{"compound": "zincblende BP", "space_group": "F-43m", "system": "under 20 GPa", "method": "PBE+D3", "computed bandgap [eV]": 1.2, "experimental value": "BP (F-43m) at ambient pressure: band gap = 2.0 eV (298 K)"}
{"compound": "rhombohedral KO3Br", "space_group": "R3m", "system": "under 1.5 GPa", "method": "LDA", "computed bandgap [eV]": 3.4}
{"compound": "K4CdSb2", "space_group": "R-3m", "method": "PBE0@PBE", "computed bandgap [eV]": 2.0}
{"compound": "cubic ordered In0.75Ga0.25Sb", "space_group": "P-43m", "method": "r²SCANh", "computed bandgap [eV]": 0.6}
{"compound": "orthorhombic InGaBP3", "space_group": "Imm2", "system": "constrained to the InGaBAs3 lattice", "method": "LDA", "computed bandgap [eV]": 0.3}
{"compound": "α-Zr", "method": "optB86b-vdW", "computed bandgap [eV]": 0.0, "experimental value": "band gap = 0 eV (hexagonal, a metal, no gap)"}
{"compound": "hexagonal LiBC", "space_group": "P6_3/mmc", "system": "uniaxial strain ∥ [1-100]: +1%, transverse dimensions constant", "method": "PBE", "computed bandgap [eV]": 0.8}
{"compound": "cubic zinc sulfide ZnS", "space_group": "F-43m", "system": "constrained to the ZnSe lattice", "method": "PBE+D3(BJ)", "computed bandgap [eV]": 1.5, "experimental value": "unstrained ZnS (zincblende, F-43m): band gap = 3.8 eV (direct)"}
{"compound": "CdF2", "space_group": "P42/mnm", "method": "HSE06", "computed bandgap [eV]": 5.0, "experimental value": "CdF2 (Fm-3m): band gap = 7.8 eV (an indirect gap, at an unstated temperature)"}
{"compound": "cubic potassium magnesium hydride KMgH3", "space_group": "Pm-3m", "method": "PBEsol", "computed bandgap [eV]": 2.4}
{"compound": "tetragonal mercury aluminum gallium sulfide HgAlGaS4", "space_group": "I-4", "method": "HSE06@PBE", "computed bandgap [eV]": 2.9}
{"compound": "B32 NaIn", "system": "+2.4% biaxial strain parallel to (001), zero out-of-plane strain", "method": "r2SCAN", "computed bandgap [eV]": 0.0}